DFT results

crystal; symmetry; observed; functional; theoretical band gap [eV]
KCuMnF7; Imma; -; r²SCAN+U; 1.0
MgWN2 (magnesium tungsten nitride); P63/mmc; -; HSE06; 1.6
ZrBi; P63/mmc; -; HSE06; 0.0
LaHS; P63/mmc; -; HSEsol; 3.0
Zn2Ru5Se10S2; Pca21; -; r²SCAN; 0.5
europium iron arsenide (EuFe2As2); I4/mmm; band gap 0 eV (tetragonal ThCr2Si2-type, metallic, no gap); r²SCAN; 0.0
Ca2Zr3Ni5Sb5; Imm2; -; GGA-PBE; 0.0
TlH2SI; Pmma; -; HSE06; 2.9